r2SCAN+rVV10 with HSE06 band edges run on Pm-3n W(100) on Fm-3m MgS(100), fit 2 (remark: this method failed a lab check: a barrier's change between two metals on one substrate) finished: φBn = 0.952 eV, φBp = 2.88 eV
r2SCAN+rVV10 run on Fm-3m Au(100) on I4/mcm TiSb2(110) finished: work of separation W_sep = 2.24 J m⁻², smallest cross-interface atomic separation = 2.59 Å, ΔΦ (Au relative to TiSb2) = 0.376 eV
r2SCAN+rVV10 with HSE06 band edges run on cubic ZnS(110) on a rhombohedral RbHoSe2(10-14) substrate (remark: 4f levels left out) finished: VBO (ZnS − RbHoSe2) = -0.973 eV, CBO (ZnS − RbHoSe2) = -0.133 eV
r2SCAN+rVV10 with HSE06 band edges run on cubic ZnTe(100) on an orthorhombic FeAs2(101) substrate finished: VBO (ZnTe − FeAs2) = -0.306 eV, CBO (ZnTe − FeAs2) = 0.405 eV
r2SCAN+rVV10 run on TiN(001) on ZrSiO4(100) (zircon structure) finished: interfacial separation = 2.06 Å
r2SCAN+rVV10 run on Fm-3m KCl(100) on Fdd2 Ba3P4(010) finished: work of separation W_sep = 0.352 J m⁻², smallest cross-interface atomic separation = 3.06 Å, interface dipole = -0.577 eV
DFT (r2SCAN) run on orthorhombic Lu2Hf4Ga3N3 (Cmcm), (0 2 1)-oriented surface finished: surface energy = 1.77 J m⁻²
r2SCAN+rVV10 run on trigonal CaI2(0001) on InSe(0001) [P6_3/mmc] finished: work of separation W_sep = 0.155 J m⁻², smallest cross-interface atomic separation = 3.83 Å, interface dipole = -0.158 eV
r2SCAN+rVV10 run on orthorhombic Ca2HfGeO6 (Cmc2_1) finished: interfacial adhesion work W_adh with Al(001) at the r²SCAN+rVV10 level = 0.85 J m⁻², γ_int with Al(001) (r²SCAN+rVV10) = 1.38 J m⁻², r2SCAN+rVV10 wetting ratio with Al(001) = 0.35
r2SCAN+rVV10 run on hexagonal AlN(10-10) on hexagonal AgAlO2(11-20) finished: work of separation W_sep = 2.55 J m⁻², smallest cross-interface atomic separation = 1.83 Å, interface dipole = 0.723 eV
r2SCAN+rVV10 with HSE06 band edges run on cubic CuI(111)A on an orthorhombic Ag2BaSnS4(100) substrate finished: VBO (CuI − Ag2BaSnS4) = -0.612 eV, CBO (CuI − Ag2BaSnS4) = 0.623 eV
r2SCAN+rVV10 run on tetragonal TiAl(110) on cubic SrTiO3(100) (remark: this method failed a lab check: work of separation) finished: work of separation W_sep = 2.44 J m⁻²
r2SCAN+rVV10 with HSE06 band edges run on cubic Nb(111) deposited on rhombohedral RbYS2(0001) (remark: this method failed a lab check: a barrier's change between two metals on one substrate) finished: φBn = 2.88 eV, φBp = 0.343 eV
hybrid DFT (HSE06) run on Ba2SrWO6 (C2/m) finished: computed minimum direct energy gap = 4.45 eV
r2SCAN+rVV10 run on R-3 MgPSe3(0001) on P63/mmc LiO(0001) finished: work of separation W_sep = 0.335 J m⁻², smallest cross-interface atomic separation = 2.62 Å, interface dipole = 0.726 eV
DFT (r2SCAN) run on BeZn2P2 (I-42d) finished: density = 4.05 g/cm3, energy relative to competing phases = 56 meV per atom, cohesive energy per atom = 2.94 eV per atom
r2SCAN+rVV10 run on InTaO4(010)/Fe(110) interface (remark: this method failed a lab check: a work of adhesion's change between two substrates) finished: work of separation W_sep = 2.16 J m⁻², adhesion energy Wad (capped at twice the metal's surface energy) = 2.16 J m⁻², equilibrium wetting angle θeq = 104 deg
r2SCAN+rVV10 run on hexagonal Er(0001) on cubic Cs2SnCl6(111) (remark: this method failed a lab check: work of separation) finished: work of separation W_sep = 2.35 J m⁻²
r2SCAN+rVV10 run on tetragonal SnO2(100) on rhombohedral Ga2O3(10-11) finished: work of separation W_sep = 1.64 J m⁻², smallest cross-interface atomic separation = 1.88 Å, interface dipole = 0.301 eV
DFT (r2SCAN) run on solid solution of barium in copper finished: d(SFE)/dc = -7.21 mJ/m² per at.%, pure-metal stacking-fault energy = 51.1 mJ/m², excess volume per solute atom = 25.4 Å^3
r2SCAN+rVV10 with HSE06 band edges run on hexagonal WN(10-10) deposited on cubic Rb2Te(111), fit 3 (remark: this method failed a lab check: a barrier's change between two metals on one substrate) finished: φBn = 2.30 eV, φBp = 0.218 eV
r2SCAN+rVV10 with HSE06 band edges run on Fm-3m Pt(100) on Pnma CaSnO3(010) (remark: this method failed a lab check: a barrier's change between two metals on one substrate) finished: φBn = 1.76 eV, φBp = 2.45 eV
HSE06 + SOC run on In0.25Ga0.75As0.125Sb0.875/In0.5Al0.5As0.625Sb0.375 on GaSb(001) finished: CBO (In0.5Al0.5As0.625Sb0.375 − In0.25Ga0.75As0.125Sb0.875) = 0.100 eV, VBO (In0.25Ga0.75As0.125Sb0.875 − In0.5Al0.5As0.625Sb0.375) = 0.493 eV, computed band gap Eg of In0.25Ga0.75As0.125Sb0.875 = 0.361 eV, computed band gap Eg of In0.5Al0.5As0.625Sb0.375 = 0.954 eV
r2SCAN+rVV10 run on SrF2(111)/La(111) interface finished: interfacial separation = 2.71 Å
r2SCAN+rVV10 run on tetragonal Zr2Si(101) on hexagonal ZnO(10-10) (remark: this method failed a lab check: work of separation) finished: work of separation W_sep = 2.41 J m⁻²
r2SCAN+rVV10 with HSE06 band edges run on cubic ZnTe(111)A on an orthorhombic Ag2BaSnSe4(010) substrate, fit 2 finished: VBO (ZnTe − Ag2BaSnSe4) = -0.701 eV, CBO (ZnTe − Ag2BaSnSe4) = 0.461 eV
r2SCAN+rVV10 run on trigonal MgCl2(0001) on rhombohedral LaCuO2(01-12) finished: work of separation W_sep = 0.243 J m⁻², smallest cross-interface atomic separation = 3.06 Å, interface dipole = -0.144 eV
r2SCAN+rVV10 run on tetragonal SnO2(110) on hexagonal ZnO(10-10) finished: work of separation W_sep = 1.20 J m⁻², smallest cross-interface atomic separation = 1.91 Å, interface dipole = 0.636 eV
r2SCAN+rVV10 with HSE06 band edges run on cubic LiCl(100) on a tetragonal AgInSe2(110) substrate finished: VBO (LiCl − AgInSe2) = -2.41 eV, CBO (LiCl − AgInSe2) = 4.60 eV
r2SCAN+rVV10 run on cubic NaCl(100) on cubic K2Te(110) finished: work of separation W_sep = 0.268 J m⁻², smallest cross-interface atomic separation = 3.13 Å, interface dipole = -0.123 eV
DD-r2SCANH with spin-orbit coupling run on Ca2PbO4 (Pbam) finished: computed energy band gap = 3.58 eV; vs expt.: optical gap = 2.94 eV (from a Tauc plot, at an unstated temperature, by diffuse reflectance, on a powder)
r2SCAN+rVV10 with HSE06 band edges run on cubic Ge(111) on a cubic Si(111) substrate finished: VBO (Ge − Si) = 0.861 eV, CBO (Ge − Si) = 0.416 eV; vs expt.: the interface of Ge with Si: valence band offset = 0.22 eV (in size, strained Si on Ge(001), XPS); the interface of Si with Ge: conduction band offset = 0.15 eV (in size, n-N isotype heterojunction, C-V intercept)